* Mn2O5Sr2 (space group P4/mmm, no. 123), started as Cmmm: PBEsol (remark: not the ground state) formation energy per atom -2.33 eV atom⁻¹
* GaPtZn2 (space group F-43m, no. 216): LDA formation energy per atom -0.26 eV atom⁻¹
* MgZnTe2 (space group Cm): MACE-MPA-0 (machine-learned potential) formation energy per atom -0.69 eV atom⁻¹
* HfSi4W (space group Amm2, no. 38): PBE formation energy per atom -0.20 eV atom⁻¹
* Cd2Hg2Se5Zn (space group Imm2, no. 44): PET-OMat-S (machine-learned potential) formation energy per atom -0.46 eV atom⁻¹
* CaIn2Se4 (space group I-42m, no. 121): LAK (remark: doubtful: it includes the strain energy of another functional's geometry) formation energy per atom -1.09 eV atom⁻¹
* InNaO4Sn (space group Pmc2_1, no. 26): PBEsol (remark: doubtful: it includes the strain energy of another functional's geometry) formation energy per atom -1.72 eV atom⁻¹
* HfVN2 (space group P4/mmm): PBE (remark: not the ground state) formation energy per atom -1.32 eV atom⁻¹
* AlAs3In4N2 (space group C2, no. 5): PBEsol formation energy per atom -0.18 eV atom⁻¹
* PbSc2B2Se7 (space group R32): MACE-MPA-0 (machine-learned potential) formation energy per atom -0.63 eV atom⁻¹
* Ge4S2SeTe (space group Pm, no. 6): LDA (remark: doubtful: it includes the strain energy of another functional's geometry) formation energy per atom -0.18 eV atom⁻¹
* Si2VZr (space group R-3m, no. 166): PBE formation energy per atom -0.36 eV atom⁻¹
* PbSiCSn (space group R3m): r²SCAN+rVV10 formation energy per atom 0.18 eV atom⁻¹
* ilmenite CdO3Sn (space group R-3, no. 148): PBEsol formation energy per atom -1.52 eV atom⁻¹
* AlAsGaSb (space group R3m, no. 160): PBEsol formation energy per atom -0.23 eV atom⁻¹
* As2In6P3Sb (space group P1, no. 1): MACE-MPA-0+D3(BJ) (machine-learned potential) formation energy per atom -0.15 eV atom⁻¹
* GeH (space group P42/mmc): PET-MAD-S 1.6 (machine-learned potential) (remark: doubtful: it relaxed to a cell whose proportions differ from the given one's by over 8%) formation energy per atom 0.70 eV atom⁻¹
* CdHgSeTe (space group R3m, no. 160): PBEsol formation energy per atom -0.21 eV atom⁻¹
* HfN3Zr2 (space group I4/mmm, no. 139): r2SCAN (remark: doubtful: it includes the strain energy of another functional's geometry) formation energy per atom -1.99 eV atom⁻¹
* O3PbSr (space group I4/mcm, no. 140): r2SCAN formation energy per atom -1.93 eV atom⁻¹; vs expt.: O3PbSr (Pnma): formation enthalpy -949.4 kJ/mol (powder, 298.15 K, isoperibol solution calorimetry in 6M HCl)
* O6PbSnSrTi (space group I-4, no. 82): LDA formation energy per atom -2.66 eV atom⁻¹
* O6Pb2TiZr (space group P4/mmm, no. 123), started as Pmmm: WC (remark: doubtful: it includes the strain energy of another functional's geometry) formation energy per atom -2.41 eV atom⁻¹
* HgZn2S3 (space group P3m1): PBEsol formation energy per atom -0.57 eV atom⁻¹
* As6Co3NiSb6 (space group R-3, no. 148): PBE formation energy per atom -0.20 eV atom⁻¹